PBEsol predicts that ZrAgZn2 (space group Fm-3m) has a D(E) averaged from about 0.2 eV below to about 0.2 eV above E_F of 0.453 states/eV per atom, an average Fermi velocity of 5.056 10⁵ m/s, a G_Hill of 45.55 GPa, an E_Hill of 121.3 GPa, a c11 of 158.4 GPa and a c12 of 100.3 GPa.

PET-MAD-S 1.6 (machine-learned potential) gives Zn2TiGe (space group P4/mmm) an atomic volume of 14.7 A^3/atom.

PBEsol gives CdBeGe2P4 (space group I-4) a compression modulus of 81 GPa.

HSEsol+SOC predicts that Ga3InP3Sb (space group P3m1) (+1.6% biaxial strain in the (11-20) plane, other dimensions held) (remark: doubtful: so small a gap may close between the k-points) has a computed energy band gap of 0.09 eV.

r2SCAN gives Sn5ZrO3 (space group P31m) a density of 5.915 g/cm3, a mean nearest-neighbor separation of 2.421 Å, an a-axis length of 5.470 Å, a c lattice constant of 7.940 Å and a d_avg (Sn site to first-shell neighbours) of 3.372 Å.

HSE06 predicts that Ga4SiO8 (space group C2/m) has a computed energy band gap of 4.59 eV.

HSE06 gives SnSr2Te3Se (space group Ama2) a computed energy band gap of 2.04 eV.

SOGGA predicts that Ni6ZnTi (space group Cmmm) has a formation energy from the elements of -0.25 eV atom⁻¹.

EAM (force field) predicts that C16 NiZr2 has an atomic volume of 17.8 A^3/atom. Experiment gives it a volume of 18.47 Å³/atom (diffraction).

GFN1-xTB (tight binding) gives GeSiC (space group Imm2) a computed energy band gap of 0.00 eV.

mBEEF gives PbSi4C5 (space group I-4m2) a computed lowest direct bandgap of 1.284 eV.

r2SCAN predicts that coesite (SiO2) (space group C2/c) (-1.2% biaxial strain in the (100) plane) has an atomic volume of 11.3 A^3/atom. Experimentally, unstrained SiO2 (C2/c) has a volume of 12.71 Å³/atom (diffraction).